First-principles data

We ran PET-MAD-S 1.6 (machine-learned potential) on TaSiC2 in P3m1 and found that its minimum optical phonon frequency ω<sub>min</sub> at the Γ point (imaginary modes negative) is 87.22 1/cm.
When LiAgF<sub>2</sub> in No. 31 is calculated with PBE+D3(BJ) (remark: doubtful: it includes the strain energy of another functional's geometry), the heat of formation is -1.9 eV/atom.
We ran PBE on MnCo<sub>3</sub> in No. 166 (-0.5% biaxial strain in the (0001) plane) and found that its D(E) averaged from about 0.2 eV below to about 0.2 eV above E<sub>F</sub> is 1.104 states/eV per atom, its mean Fermi speed is 2.914 10⁵ m/s, its spin polarization around the Fermi energy is -42.41 % and its largest atomic spin magnetic moment is 2.710 Bohr magnetons. Experimentally, unstrained Co0.75Mn0.25 (alloy, Fm-3m) has an ordered moment of 0.6 μB (for Co, average moment).
We ran rev-vdW-DF2 on SbI3 in P63 and found that its computed bandgap is 1.2 eV. In the lab, SbI3 (R-3) shows a band gap of 2.2 eV.
When a 2D form of Ge<sub>2</sub>SSe (+2% uniaxial strain in its plane, at right angles to a shortest lattice vector) is calculated with PBE, the energy relative to the unstrained structure is 0.314 meV per atom and the uniaxial stress (tension positive) is 0.123 N/m.
We ran r²SCAN+rVV10 on L12 SnPt3 in Pm-3m and found that its heat of formation is -0.4 eV/atom. In experiments on it, the formation enthalpy is -200.8 kJ/mol, or -0.5204 eV/atom (298 K, direct calorimetry).
When HfZrTi<sub>2</sub>O<sub>8</sub> in No. 3 (+1.5% uniaxial strain along [010]) is calculated with PBEsol, the harmonic average of the effective mass of holes over crystal directions is 1.553 m_0, the energy relative to the unstrained structure is 0.963 meV per atom and the σ<sub>uniaxial</sub> (tensile > 0) is 2.070 GPa.
When rutile-type ZnF<sub>2</sub> (+1.6% biaxial strain in the (001) plane) is calculated with PBE (remark: doubtful), the harmonic average of the effective mass of holes over crystal directions is 1.711 m_0.
We ran PBE0@PBE on ZnP<sub>4</sub> in No. 92 and found that its computed minimum vertical band gap is 1.990 eV.
When rhombohedral LaFeO3 in R-3c (at 4 GPa) is calculated with PBEsol, the effective mass of electrons is 1.18 m_0.
We ran MACE-MPA-0 (machine-learned potential) on Ba<sub>2</sub>Au<sub>3</sub>Sb<sub>3</sub>O<sub>8</sub> in No. 155 (at 7.5 GPa) and found that its volume is 16 Å³/atom.
We ran LDA on Ge<sub>3</sub>Si<sub>2</sub>C in No. 119 and found that its single-crystal elastic constant C44 is 81.19 GPa, its Poisson's ratio from the Hill-averaged bulk and shear moduli is 0.234, its Vickers hardness (empirical model) is 10.11 GPa, its longitudinal acoustic velocity (polycrystalline average) is 6.523 km s⁻¹, its transverse elastic wave velocity in the polycrystal is 3.845 km s⁻¹ and its elastic Debye temperature θ<sub>D</sub> is 488.7 K.
We ran PBE+D3(BJ) on Sb<sub>2</sub>Se<sub>3</sub> in No. 62 and found that its computed bandgap is 0.8 eV. In experiments on it, the band gap is 1.2 eV (300 K).
When Co5NaO3F5 in Cm, No. 8 (under uniaxial strain of -3% in the [010] direction) is calculated with SevenNet-0 (machine-learned potential) (remark: not the ground state), the volume is 12 Å³/atom.
We ran r²SCAN+rVV10 on Na2CoSnO4 in C2/m (+2% biaxial strain in the (001) plane) (remark: doubtful) and found that its harmonic average of the effective mass of holes over crystal directions is 7.836 m_0.
We ran PBEsol on AuCu3-type YTl<sub>3</sub> in No. 221 and found that its heat of formation is -0.3 eV/atom.
We ran PBE on ZnIn<sub>2</sub>O<sub>4</sub> in No. 227 (on the lattice of ZnGa2O4) and found that its mean NN distance is 1.939 Å and its mean In-site bond distance (CN = 6) is 2.090 Å.
We ran AM05 on B1 InN and found that its longitudinal acoustic velocity (polycrystalline average) is 6.048 km s⁻¹, its transverse elastic wave velocity in the polycrystal is 3.468 km s⁻¹ and its elastic Debye temperature θ<sub>D</sub> is 492.9 K. Measurements on InN (wurtzite, P63mc) find a Debye temperature of 660 K (calorimetric, calorimetry).
When Cd<sub>5</sub>Hg<sub>3</sub>S<sub>7</sub>Se in No. 160 (+4.5% uniaxial strain along [0001]) is calculated with LAK (remark: doubtful: the gap is so narrow that the bands may be crossed or inverted), the computed minimum vertical band gap is 0.131 eV.
When MoVP<sub>2</sub>I<sub>2</sub> in No. 187 (at 0.5 GPa) is calculated with PBEsol (remark: doubtful), the magnetic moment is 0.4 Bohr magnetons per atom.
We ran PBEsol on InGaP2 in Amm2 and found that its heat of formation is -0.3 eV/atom.
We ran PBEsol on PdNiSi<sub>2</sub> in No. 31 (+1.2% uniaxial strain along [010]) and found that its distance from silicon to the furthest atom in its first coordination sphere is 2.697 Å and its avg. transverse strain ε<sub>T</sub> is -0.408 %.
We ran LDA on NbMo<sub>3</sub>Se<sub>8</sub> in No. 187 (remark: doubtful: it includes the strain energy of another functional's geometry) and found that its heat of formation is -0.7 eV/atom.
We ran LDA on CuAlTe<sub>2</sub> in No. 156 and found that its minimum optical phonon frequency ω<sub>min</sub> at the Γ point (imaginary modes negative) is 34.00 1/cm.